Simulation summary

| Crystal | Space group | Case | Functional | Remark | Result | measured |
|---|---|---|---|---|---|---|
| Sr2LaFe2RuO9 | P-3m1 | - | GGA-PBEsol | doubtful: the cell and its end members may not have kept one structure | excess enthalpy over a mechanical mixture of P$\bar{3}$m1 Sr$_2$LaFe$_3$O$_9$ and P$\bar{3}$m1 Sr$_2$LaRu$_3$O$_9$ -7.941 meV/atom | - |
| Sb$_3$AlNAs$_3$ | Cm | +1.5% equibiaxial strain in (001) | DFT-LDA | - | mean atomic volume 24.1 Å^3/atom | - |
| Al$_2$Ag$_2$La | I4/mmm | - | r²SCAN | - | mean atomic volume 21.5 Å^3/atom | - |
| B2 MnZn | Pm-3m | on the lattice of MnAl | WC | - | D(E) averaged from about 0.2 eV below to about 0.2 eV above E$_F$ 0.591 states/eV per atom; average Fermi velocity 3.152 10⁵ m/s; spin polarization ratio near the Fermi energy -1.53 %; maximum local spin moment 2.960 μB | unstrained Mn0.50Zn0.50 (alloy, β1, CsCl type, Pm-3m): ordered moment 3.4 μB (for Mn, canted, total Mn moment, neutron diffraction) |
| Co$_2$RhIr$_2$ | Cmcm | - | HSE | doubtful: the cell isn't fully relaxed | E$_{form}$ -0.06 eV per atom | - |
| InBiLaS$_4$Cl | Cm | - | r2SCAN+D3(BJ)-ATM | doubtful: it includes the strain energy of another functional's geometry | excess enthalpy over a mechanical mixture of C2/m Bi$_2$InS$_4$Cl and C2/m La$_2$InS$_4$Cl -14.31 meV/atom | - |
| aluminium thiophosphate (AlPS$_4$) | P222 | - | rev-vdW-DF2 | - | frequency of the lowest Γ-point optical mode (negative values denote imaginary frequencies) 36.91 1/cm | - |
| Cs$_3$SO$_4$F | P$\bar{4}$3m | - | GGA-PBEsol | - | mean high-frequency relative permittivity 2.475; long-wavelength index of refraction (isotropic average) 1.573; double refraction (n$_e$ − n$_o$) 0.000 | - |
| AgSr$_2$LiO$_4$ | P4/mmm | - | r²SCAN | doubtful | low-frequency dielectric constant 13.6 | - |
| cubic potassium metatantalate | - | uniaxially strained by +2.4% along [001] | SevenNet-l3i5 (machine-learned potential) | - | mean atomic volume 13.3 Å^3/atom | unstrained KTaO3 (Pm-3m): volume 12.69 Å³/atom (298 K, diffraction) |
| CuSc$_3$O$_6$ | P$\bar{1}$ | - | MACE-MPA-0 (machine-learned potential) | - | mean atomic volume 11.2 Å^3/atom | - |
| PdK$_2$Se$_2$ | Immm | - | r2SCAN+D3(BJ) | - | low-frequency dielectric constant 9.0 | - |
| NiLiCsF$_6$ | P312 | constrained to the CsLiPdF$_6$ lattice | PET-OMAD-S (machine-learned potential) | - | frequency of the lowest Γ-point optical mode (negative values denote imaginary frequencies) 47.25 1/cm | - |
| AuCuBa$_4$O$_4$Cl$_2$ | C2/m | - | GGA-PBEsol | - | electron effective mass m* 0.85 mₑ | - |
| LiSrAs | P63/mmc | - | SevenNet-l3i5+D3(BJ) (machine-learned potential) | - | C44 33.77 GPa; Poisson's ratio ν$_H$ in the Hill approximation 0.227; aggregate compressional wave velocity V$_P$ 4.554 km/s; transverse wave speed c$_T$ in a polycrystalline solid 2.706 km/s; Θ$_D$ (elastic) 314.4 K | - |
| Na$_2$RbH$_3$ | Immm | - | DFT-LDA | doubtful | electron effective mass m* 0.60 mₑ | - |
| LuCsS$_2$ | P6$_3$/mmc | - | WC | - | calculated min. direct gap 2.748 eV | - |
| Al$_2$Ga$_2$AsSb$_3$ | P3m1 | -2% equibiaxial strain in (11$\bar{2}$0) | r²SCAN | - | strain along the (11$\bar{2}$0) plane normal 1.341 % | - |
| PbHf$_2$SiO$_8$ | Cmm2 | - | BEEF-vdW | - | calculated min. direct gap 1.061 eV | - |
| Au3Ag4 | Immm | +1.2% uniaxial strain along [010] | MACE-MPA-0 (machine-learned potential) | - | frequency of the lowest Γ-point optical mode (negative values denote imaginary frequencies) 31.78 1/cm | - |
| In4NP3 | P-4m2 | - | r²SCAN | - | E$_{form}$ -0.21 eV per atom | - |
| InAsS$_3$ | Cmc2$_1$ | - | DD-r2SCANH+SOC | - | calculated band-gap energy 1.59 eV | - |
| Bi2OS2 | P4/nmm | -1.5% biaxial strain in the (110) plane | r2SCAN+D3(BJ) | without LO-TO splitting | highest Γ-point phonon frequency 492 1/cm | - |
| CuPdSb$_2$ | P$\bar{3}$m1 | - | GGA-PBEsol | - | mean atomic volume 19.6 Å^3/atom | - |